DFT results

In the lab, unstrained AgO3Ta (R3c) shows a volume of 12.10 Å³/atom (diffraction). Within r2SCAN, AgO₃Ta [Pm3̄m] ((001) biaxial strain, ε = -3%) is found to have an atomic volume of 12 Å3/atom.

Experiment gives unstrained Al2Se3 (Cc) a volume of 24.63 Å³/atom (diffraction). Within PBE+D4, Al₂Se₃ [R3] ((0001) biaxial strain, ε = +2.25%) is found to have an atomic volume of 25 Å3/atom.

Within r2SCAN, NiSn₂Zn [P3̄m1] ((0001) biaxial strain, ε = -2%) is found to have an atomic volume of 19 Å3/atom.

Within PBE+D3(BJ), Se₂Te₆VW₃ [Pm] is found to have an atomic volume of 23 Å3/atom.